Calculated properties

| formula | space group | system | method | calculated energy gap [eV] | measured |
|---|---|---|---|---|---|
| monoclinic W4SnS10 | No. 8 | sheet, 2 layers | HISS | 0.2 | - |
| WCo8 | I4/mmm | (001) surface, 3.5 Å film | PBEsol+DMFT | 0.0 | - |
| orthorhombic Au4InSn2 | No. 55 | (010) slab, 5.2 Å film | DFT (LDA) | 0.0 | - |
| hexagonal Ca3Mg3In2Ga | No. 189 | (10-10) slab, 20.6 Å film | hybrid DFT (HSE06) | 0.0 | - |
| orthorhombic Hf4RhPd | No. 65 | (010) slab, 10.5 Å film | hybrid DFT (HSE06) | 0.0 | - |
| rhombohedral magnesium hafnate | No. 148 | (10-11) slab, 8.7 Å film | HSEsol | 5.1 | - |
| monoclinic Ba2Ag2Zn4GaPb | No. 5 | - | MS1 | 0.0 | - |
| trigonal In3PAs2 | No. 164 | (10-10) slab, 3.4 Å film | hybrid DFT (HSE06) | 0.0 | bulk In3PAs2 (alloy, F-43m): band gap 0.7 eV (0 K, transmission edge and photoluminescence) |
| perovskite-type cadmium metagermanate | - | (001) slab, 10.5 Å film | hybrid DFT (HSE06) | 2.6 | - |
| hexagonal TaNiGa | No. 187 | (11-20) slab, 10.3 Å film | DFT (r2SCAN) | 0.0 | - |
| cubic WMnFeAl | No. 216 | - | DFT-PBEsol | 0.0 | - |
| tetragonal BaCaPt | No. 129 | (100) slab, 4.7 Å film | hybrid DFT (HSE06) | 0.0 | - |
| monoclinic VHf2SeS5 | No. 8 | - | hybrid DFT (HSE06) | 0.8 | - |
| tetragonal MgMnCu2S4 | No. 121 | (100) slab, 10.6 Å film | DFT (LDA) | 0.0 | - |
| orthorhombic ScIrGa2 | No. 63 | (110) slab, 3.8 Å film | hybrid DFT (HSE06) | 0.0 | - |
| Sr2Ag2In | - | (101) film, about 9 Å thick (on the ordered crystal's own axes), with Na for the outermost Sr | hybrid DFT (HSE06) | 0.0 | - |
| monoclinic K4CuAgSb2 | No. 12 | - | mBJ | 1.8 | - |
| RbInS2 | R-3m | - | QSGW | 3.4 | - |
| orthorhombic SrPd2Al | No. 59 | (010) slab, 13.7 Å film | DFT (r2SCAN) | 0.0 | - |
| monoclinic In6PSb5 | No. 12 | - | hybrid DFT (HSE06) | 0.0 | - |
| tetragonal CaPt2GeSi | No. 129 | (100) slab, 8.5 Å film | hybrid DFT (HSE06) | 0.0 | - |
| Sr2Ag2ZrS5 | C2/m | - | hybrid DFT (HSE06) | 1.2 | - |
| rhombohedral MgSnSi2O6 | No. 146 | sheet, 3 layers | HSE06+D3 | 2.5 | - |
| orthorhombic RuNi2Cu2Al5 | No. 38 | - | DFT (r2SCAN) | 0.0 | - |
| orthorhombic V5Al | No. 65 | (100) slab, 6.4 Å film | r2SCAN+D3(BJ)-ATM | 0.0 | - |
| La3As2S | Immm | (010) surface, 9.0 Å film | hybrid DFT (HSE06) | 0.0 | - |
| trigonal Al2Si2P3Br3 | No. 157 | - | DFT (r2SCAN) | 2.5 | - |
| orthorhombic Ti3Fe2Ru4Si3 | No. 44 | - | DFT (r2SCAN) | 0.4 | - |
| Cd4Sn2Se3S5 | Pm | - | optPBE-vdW | 1.4 | - |
| strontium dioxide | - | (100) film, about 10 Å thick, with Se for the outermost O | optB86b-vdW | 1.3 | - |
| monoclinic ordered Sn0.5Si0.5O2 | No. 7 | - | PBE0@PBE | 5.4 | - |
| YbIr | Pm-3m | - | DFT (r2SCAN) | 0.0 | - |